Calculated properties

SrZrSO6 in P312, no. 149, shear strain of +1.2% between the [11-20] and [0001] directions
functional: DD-r²SCANH
calculated E_gap: 5.4 eV

ordered SrBr0.25Cl1.75 in Pm, no. 6
functional: PET-OMAD-S+D3(BJ) (machine-learned potential)
G_Hill: 10.86 GPa
E_VRH: 28.65 GPa
highest zone-center phonon frequency of the computed cell: 219.4 cm⁻¹
energy of mixing ΔE_mix (reference states: SrBr2 and SrCl2, both in space group Pnma): 6.217 meV per atom
VRH Poisson's ratio: 0.319
polycrystalline longitudinal elastic wave velocity vl: 3.517 km/s

ordered Sn0.5Ge0.5Se0.25Te0.75 in R3m, no. 160
functional: r²SCAN+rVV10
atomic volume: 28 Å^3/atom

GaAl2As3 in C222
functional: DFT-r2SCAN
polycrystalline longitudinal elastic wave velocity vl: 5.673 km/s
transverse acoustic velocity vT in polycrystalline form: 3.289 km/s
Debye temperature ΘD from the average sound velocity: 383.0 K

ZrRuPdGa in F-43m, no. 216
functional: r²SCAN-L
density of electronic states g(E) within roughly 0.2 eV on either side of the Fermi level: 0.696 states/eV per atom
average electron speed at the Fermi level: 3.785 10⁵ m/s

CsNaLiSb in R3m
functional: DFT-PBEsol
G_Hill: 6.35 GPa
E_VRH: 16.37 GPa
elastic stiffness constant C11: 36.11 GPa
elastic stiffness constant C12: 6.98 GPa
elastic stiffness constant C13: 3.38 GPa

SnPt3S4Se2Te2 in P1, no. 1
functional: rVV10
enthalpy of formation: -0.4 eV per atom

Mg2La2Pd in I4/mmm, no. 139, constrained to the Mg2Sc2Pd lattice
functional: SCAN
remark: doubtful
density of electronic states g(E) within roughly 0.2 eV on either side of the Fermi level: 0.740 states/eV per atom

TiWInC in P-6m2, no. 187
functional: DFT-HSE06
enthalpy of formation: -0.4 eV per atom

TiTa4 in R-3m, no. 166, -2.4% (0001) biaxial strain
functional: DFT-HSE06
calculated E_gap: 0.0 eV

GaAlBSb3 in Imm2, no. 44
functional: DFT-PBEsol
highest zone-center phonon frequency of the computed cell: 497.7 cm⁻¹

K3Lu3Se2S4 in C2/m, no. 12
functional: DFT-PBEsol
remark: doubtful
CBM effective mass: 0.54 m_0

TiAgGa in P4/nmm, no. 129
functional: DFT-r2SCAN
enthalpy of formation: -0.2 eV per atom

ZrTi2O in Cmmm
functional: DFT-PBEsol
density of electronic states g(E) within roughly 0.4 eV on either side of the Fermi level: 0.617 states/eV per atom

Hf2LiGa in Fm-3m, no. 225
functional: PET-MAD-S 1.6 (machine-learned potential)
enthalpy of formation: -0.1 eV per atom

S (sulfur) in P3_221, no. 154, uniaxial strain ∥ [0001]: +0.75%
functional: PET-OMat-S+D3(BJ) (machine-learned potential)
remark: without LO-TO splitting
top zone-centre optical mode: 490 cm⁻¹
lab value: unstrained S (orthorhombic S8, Fddd): highest zone-centre phonon = 470 cm⁻¹ (powder, Raman)